DFT results

Within DFT (r2SCAN), SrSnN2 in P4/nmm (at 20 GPa) is found to have an average electron effective mass of 0.37 m0.
Within DFT-PBE, ScSi₂TaO₈ in I4̄m2 (under uniaxial strain of +1% in the [001] direction) is found to have a calculated energy band gap of 3.54 eV.
NaLiSiH6 in F-43m (+1% uniaxial strain along [111]) was studied in GW (G0W0@PBE), where its calculated energy band gap equals 3.82 eV.
Within MACE-MPA-0 (machine-learned potential), SnZrSr₂O₆ in I4/m is found to have a lowest optical-branch frequency at the BZ center (negative for an imaginary mode) of -80.51 1/cm.
Within PET-OMat-S (machine-learned potential), Ru₃MoZr₂Si₃ in Amm2 is found to have a lowest optical-branch frequency at the BZ center (negative for an imaginary mode) of 106.7 1/cm.
ordered PbHf₀.₅Ti₀.₅O₃ in P4/mmm (pressurized to 3 GPa) was studied in DFT-PBEsol, where its calculated smallest direct gap equals 1.601 eV.
Within DFT (r2SCAN), InAl2P3 in Pmm2 (+3% uniaxial strain along [010]) is found to have an energy relative to the unstrained structure of 7.261 meV per atom and a uniaxial normal stress (compression negative) of 3.478 GPa.
CuMnSb in I-4m2 (-1% uniaxial strain along [001]) was studied in DFT-PBEsol, where its density of states N(E) averaged over approximately E_F ± 0.4 eV equals 0.403 states/eV per atom, its maximum atom-resolved spin moment equals 3.826 Bohr magnetons, its energy relative to the unstrained structure equals 0.392 meV per atom and its uniaxial normal stress (compression negative) equals -0.784 GPa. When unstrained CuMnSb (cubic, F-43m) is measured, the ordered moment is 3.9 μB (for Mn, 4.2 K).
FeCo3 in Pm-3m was studied in EAM (force field), where its G_H equals 50.41 GPa, its Hill-averaged Young's modulus equals 136.9 GPa, its elastic tensor component C11 equals 184.7 GPa, its elastic tensor component C12 equals 149.0 GPa, its elastic tensor component C44 equals 97.75 GPa and its VRH Poisson's ratio equals 0.358.
Within GFN1-xTB (tight binding), MoW₂S₃Se₃ in Cm ((001) biaxial strain, ε = +0.8%) is found to have an energy relative to the unstrained structure of 0.935 meV per atom and an average in-plane stress (tensile positive) of 1.018 GPa.
Within GFN1-xTB (tight binding), Al₆PNAs₄ in Pmm2 is found to have an atomic volume of 19.6 Å3/atom.
Within GW (G0W0@PBE), 4H-SiC (under uniaxial strain of +0.5% in the [0001] direction) is found to have a calculated energy band gap of 3.08 eV. Experiment gives unstrained SiC (4H, P63mc) a band gap of 3.27 eV.
Within PBE+D3(BJ), 15R-ZnS in R3m (at 6 GPa) is found to have a calculated energy band gap of 2.51 eV. Experimentally, ZnS (zincblende, F-43m) at ambient pressure has a band gap of 3.7 eV (300 K).
Within rev-vdW-DF2, LuZnTlC2 in P-4m2 is found to have a formation enthalpy of 0.77 eV atom⁻¹.
Within SCAN, CuTlSe2 in I-42d is found to have an atomic volume of 25.4 Å3/atom. In experiments on it, the volume is 24.81 Å³/atom (diffraction).
Within DFT-PBE, CoFe₃B₄ in Pm (uniaxial [001] strain of +2%, laterally clamped) is found to have a mean nearest-neighbor separation of 1.965 Å, a shortest bond length from B to its first coordination sphere of 1.797 Å and a distance from B to its farthest first-shell neighbor of 1.805 Å.
Within DFT-PBE, Nb₃Hf₃C₅ in Cm ((100) biaxial strain, ε = -3%) is found to have a density of states N(E) averaged over approximately E_F ± 0.4 eV of 0.277 states/eV per atom, an energy relative to the unstrained structure of 34.73 meV per atom and an average in-plane stress (tensile positive) of -15.10 GPa.
Within MACE-MPA-0 (machine-learned potential), Ni₂HfSi₂ in I4/mmm (under uniaxial strain of +1% in the [001] direction) is found to have an energy relative to the unstrained structure of 0.662 meV per atom and a uniaxial normal stress (compression negative) of 1.548 GPa.
MoZrN₂ in P3̄m1 ((112̄0) biaxial strain, ε = +3%) was studied in PET-OMat-S (machine-learned potential), where its atomic volume equals 11.6 Å3/atom.
Within rSCAN, AlMn₃C in Pm3̄m (ferromagnetic) (remark: doubtful: it includes the strain energy of another functional's geometry) is found to have a formation enthalpy of -0.13 eV atom⁻¹.
Within SevenNet-0 (machine-learned potential), Ba4HfSn3O12 in Im-3m is found to have a formation enthalpy of -2.54 eV atom⁻¹.
ordered Hf₀.₂₅Ti₀.₂₅Zr₀.₅O₂ in P1̄ ((001) biaxial strain, ε = -1.5%) was studied in DFT (r2SCAN), where its atomic volume equals 11.9 Å3/atom.
Within PET-MAD-S 1.6 (machine-learned potential), ordered Sn₀.₁Si₀.₉ in R3m (+0.75% shear, axes [112̄0] and [0001]) is found to have an energy relative to the unstrained structure of 0.204 meV per atom and a shear stress σ_s of 0.345 GPa.
Within DFT-PBEsol, Hf2InS3 in P-3m1 is found to have a density of states N(E) averaged over approximately E_F ± 0.2 eV of 0.452 states/eV per atom.
Within DFT-PBEsol, ordered Mg₀.₅Cd₀.₅Se₀.₇₅Te₀.₂₅ in P3m1 is found to have a m_h* (harmonic average over directions) of 0.390 m0.
Within rev-vdW-DF2, ordered Si₁.₅Ge₀.₅C in P3m1 is found to have a formation enthalpy of 0.12 eV atom⁻¹.
Ag2CuIn in Pmn21 was studied in DFT-PBEsol, where its density of states N(E) averaged over approximately E_F ± 0.2 eV equals 0.316 states/eV per atom.
BiNaS₂ in R3̄m ((0001) biaxial strain, ε = +1.5%) was studied in DFT-PBEsol, where its unit-cell parameter a equals 4.073 Å, its unit cell dimension c equals 19.90 Å, its density ρ equals 5.161 g cm⁻³, its mean nearest-neighbor separation equals 2.855 Å, its shortest bond length from Na to its first coordination sphere equals 2.924 Å and its distance from Na to its farthest first-shell neighbor equals 2.924 Å.
ordered Hf₀.₂₅Zr₀.₇₅O₂ in Pmm2 was studied in DFT-PBE, where its formation enthalpy equals -3.44 eV atom⁻¹.
SnZrPb₂O₆ in R3m ((0001) biaxial strain, ε = -1.6%) was studied in DFT (LDA), where its average electron effective mass equals 0.34 m0.
cubic perovskite YAlO3 in Pm-3m (at 5 GPa) was studied in LDA (VWN), where its m_h* (harmonic average over directions) equals 0.728 m0.
A two-dimensional structure of PtSnSe₄ (both in-plane lattice constants changed by +2%) was studied in DFT (r2SCAN), where its valence band maximum below the vacuum level equals 5.93 eV.